DFT results

Mg5STe4 [I-4m2]; r2SCAN; incompressibility 41 GPa
SrAlGa4 [P6/mmm]; r2SCAN; mass density 5.324 g cm⁻³; mean nearest-neighbour (NN) spacing 2.774 Å; length of lattice vector a 4.482 Å; c-axis lattice parameter 7.056 Å; average distance from the Al site to its 12 nearest neighbors 2.940 Å
YScCSe [P3̄m1, #164]; BEEF-vdW; electronic DOS in a window of about ±0.2 eV centered on the Fermi energy 0.066 states/eV per atom
AgLaSn [P6₃/mmc, #194], on the lattice of MgLaSn; OFR2; electronic DOS in a window of about ±0.2 eV centered on the Fermi energy 0.493 states/eV per atom
Co2HfSi2 [I4/mmm]; PBEsol; incompressibility 207 GPa
B5N3As2 [Imm2], on the lattice of B5N3P2; PBEsol; electronic DOS in a window of about ±0.2 eV centered on the Fermi energy 0.042 states/eV per atom
1T-TaS2 [P-3m1], -1.2% biaxial strain in the (0001) plane; HSE06+D3(BJ); electronic DOS in a window of about ±0.2 eV centered on the Fermi energy 0.361 states/eV per atom; avg. Fermi velocity vF 7.069 10⁵ m/s; ΔE vs. the undeformed cell 3.756 meV atom⁻¹; mean biaxial stress (tension positive) -2.784 GPa
LiNi₂AsP [Cmcm, #63]; PBEsol+DMFT; calculated band-gap energy 0.0 eV
RbCdSbBr2Cl4 [C2]; PBEsol; static relative permittivity 11
FrK₂F₃ [P3̄m1, #164], +2.4% uniaxial strain along [0001]; HSE06; min. optical phonon freq. at Γ (imag. as negative) 46.43 cm-1
In3GaSeS3 [Pm], -1% biaxial strain in the (001) plane; HSE06; calculated direct band gap 2.554 eV; ΔE vs. the undeformed cell 0.670 meV atom⁻¹; mean biaxial stress (tension positive) -0.429 GPa
Mg₄Cd₂TeSe₅ [P1, #1], +1% uniaxial strain along [001]; r2SCAN; average volume per atom 28 Å3/atom
NaSbTe2 [R3m]; r2SCAN; mean phonon thermal conductivity κph at a temperature of 300 K 0.983 W/(m K); in-plane (⊥ c) lattice thermal conductivity at 300 K 1.156 W/(m K); κph ∥ c at 300 K 0.636 W/(m K); isotropic average of the lattice thermal conductivity tensor at 300 K in the absence of isotopic disorder 0.985 W/(m K); vs measured: NaSbTe2 (alloy, Fm-3m): thermal conductivity = 0.75 W/(m K) (300 K)
MnFe2Si [Fm-3m]; PET-OMat-S (machine-learned potential); average volume per atom 11 Å3/atom; vs measured: volume = 10.92 Å³/atom (diffraction)
TaMn₃Ge₂C₂ [P3m1, #156]; SevenNet-l3i5 (machine-learned potential); VRH shear modulus G 52.66 GPa; modulus of elasticity (Hill average) 143.7 GPa; elastic stiffness c11 253.9 GPa; elastic stiffness c12 156.6 GPa; elastic stiffness c13 143.3 GPa; elastic stiffness c33 208.3 GPa
Rh₂Cu₃ [R3̄m, #166], +1.5% biaxial strain in the (0001) plane, other dimensions held; HSE06; calculated band-gap energy 0.0 eV
Si₄C₃Ge [I4̄2m, #121]; PBEsol; min. optical phonon freq. at Γ (imag. as negative) 207.9 cm-1
Al₃As₂Sb [I4̄m2, #119], -4.5% biaxial strain in the (001) plane; PBEsol; ΔE vs. the undeformed cell 33.79 meV atom⁻¹; mean biaxial stress (tension positive) -5.084 GPa
TiSi [P2₁/m, #11]; LDA; electronic DOS in a window of about ±0.4 eV centered on the Fermi energy 0.437 states/eV per atom
VWRhPt [Pmmm, #47]; BEEF-vdW (remark: without LO-TO splitting); ω_max(Γ) 229 cm-1
Ni₃InSn₂ [P6/mmm, #191], +1.5% biaxial strain in the (0001) plane; PBEsol; min. optical phonon freq. at Γ (imag. as negative) 84.58 cm-1
SrAgF₄ [I4/mcm, #140], on the lattice of CaAgF4; optB88-vdW; electronic DOS in a window of about ±0.4 eV centered on the Fermi energy 0.456 states/eV per atom
Mn [R-3m], +2% biaxial strain in the (0001) plane; MS-B86bl; average volume per atom 11 Å3/atom; vs measured: unstrained Mn (I-43m): volume = 12.21 Å³/atom (298 K, diffraction)
NaNCO [Cmcm]; PBEsol+D3(BJ); calculated band-gap energy 4.6 eV